Simulation summary

- monoclinic PtCd₂Ag₂ [Cm]: v2-sregTM electronic density of states near the Fermi level (within about 0.2 eV) 0.315 states/eV per atom
- SnGeBi₄Se₈, sheet, +1% in-plane biaxial strain: DFT-LDA (remark: doubtful) work function Φ 5.83 eV
- tetragonal Cs₂HfBr₅I [I4mm], +2% (110) biaxial strain: HSE06 hybrid DFT lattice parameter a 7.997 Å, cell length c 11.51 Å, crystal density 4.382 g/cm3, average distance from each atom to its closest neighbor 2.943 Å, min. Cs–1NN distance 3.998 Å, maximum first-shell bond length around cesium 4.086 Å
- chalcopyrite AgGaS2 [I-42d], +0.8% biaxial strain in the (100) plane: r2SCAN meta-GGA theoretical E_g^dir 1.516 eV; vs lab value: unstrained AgGaS2 (I-42d): band gap 2.7 eV
- cubic Yb₂FeH₆ [Fm-3m]: HSE06 hybrid DFT crystal density 8.407 g/cm3, average distance from each atom to its closest neighbor 1.787 Å, lattice parameter a 6.857 Å, average distance from the Yb site to its 12 nearest neighbors 2.427 Å
- rhombohedral Y₃Co₇Ni₂ [R-3m]: BEEF-vdW electronic density of states near the Fermi level (within about 0.4 eV) 1.173 states/eV per atom, spin polarization around the Fermi energy -53.35 %, highest spin moment of any atom 1.239 Bohr magnetons
- tetragonal Sc₄ZnAuAg₆ [I4mm]: PET-OMat-S (machine-learned potential) bulk elastic modulus 88 GPa
- scheelite YNbO₄, +1% (001) biaxial strain: r2SCAN meta-GGA onset of the high-absorption region (α ≥ 10/μm) 4.704 eV, reflectance (589 nm) 14.49 %, refractive index at a wavelength of 589 nm 2.229, extinction coefficient κ (λ = 589 nm) 0.000, refractive index at a wavelength of 193 nm 2.511, extinction coefficient κ (λ = 193 nm) 0.820
- orthorhombic BaCr₂O₅ [Pmmn], +3% uniaxial deformation along [001]: r2SCAN meta-GGA average volume per atom 14.3 Å³/atom
- tetragonal Mg₂CdZn₂Se₅ [I-4m2]: SevenNet-0 (machine-learned potential) (remark: without LO-TO splitting) top zone-centre optical mode 286 cm-1
- monoclinic Mg₂Pb₃GeSn₂S₈ [C2/m]: HSE06 hybrid DFT E_form -0.61 eV atom⁻¹
- Pb2Zn2S3Te [Amm2]: SCAN0 theoretical E_g^dir 2.590 eV
- GeBr4 [C2/c], at 8 GPa: MACE-MPA-0+D3(BJ) (machine-learned potential) average volume per atom 25.1 Å³/atom; vs lab value: GeBr4 (P21/c) at ambient pressure: volume 34.68 Å³/atom (93 K, diffraction)
- monoclinic BaSrNb₄O₁₂ [P2/m], +2.4% (100) biaxial strain: HSE06 hybrid DFT theoretical E_gap 3.86 eV; vs lab value: unstrained Ba0.5Sr0.5Nb2O6 (alloy, P4bm): band gap 3.4 eV (indirect, with tail to 2.6 eV, photoelectrolysis quantum efficiency)
- rhombohedral FeCo₂Ni₂ [R3m], -0.75% (0001) biaxial strain: HSEsol theoretical E_gap 0.00 eV
- trigonal PbMgSnS₃ [P3m1]: PET-OMAD-S (machine-learned potential) lowest zone-center optical phonon frequency (negative if imaginary) 45.80 cm-1
- Ca6IrO [P-31m]: GGA-PBEsol bulk elastic modulus 24 GPa
- Bi2OS2 [P4/nmm]: vdW-DF-C09 elastic constant C33 81.82 GPa, elastic constant C44 18.94 GPa, VRH Poisson's ratio 0.303
- rhombohedral CdPb₃Se₂Te₂ [R3m]: r2SCAN+rVV10 (remark: doubtful: it includes the strain energy of another functional's geometry) E_form -0.56 eV atom⁻¹
- AuAsSe [P21/m], at 6 GPa: r2SCAN meta-GGA average volume per atom 19.3 Å³/atom
- monoclinic CrPd₂O₆ [C2/m], AFM, alternating (110) planes: r2SCAN+rVV10 crystal density 5.974 g/cm3, average distance from each atom to its closest neighbor 1.965 Å
- tetragonal CsKCa₂Sb₂ [P4mm]: DD-RSH-CAM theoretical E_g^dir 2.555 eV, median energy of optical transitions 4.549 eV
- orthorhombic C₂N₂S₂Se [Pnma], 1 GPa: HSE06+D3(BJ) average volume per atom 17.9 Å³/atom; vs lab value: C2N2S2Se (Pnma) at ambient pressure: volume 20.39 Å³/atom (diffraction)
- orthorhombic TaMoAsBi [Imm2]: r2SCAN meta-GGA electronic density of states near the Fermi level (within about 0.2 eV) 0.659 states/eV per atom, average band velocity magnitude at E_F 3.851 10⁵ m/s